According to TPSS, cubic BaFeO3 (+1.2% uniaxial deformation along [001]) has a magnetization M of 0.7 μ_B/atom. Experiment gives unstrained BaFeO3 (cubic perovskite, Pm-3m) a saturation moment per atom of 0.7 μB (powder, in a saturating field, magnetisation).

At the DFT (LDA) level, MnMo7 (P4/mmm, tetragonal) ((100)-plane biaxial strain: -0.8%) shows a magnetization M of 0.0 μ_B/atom.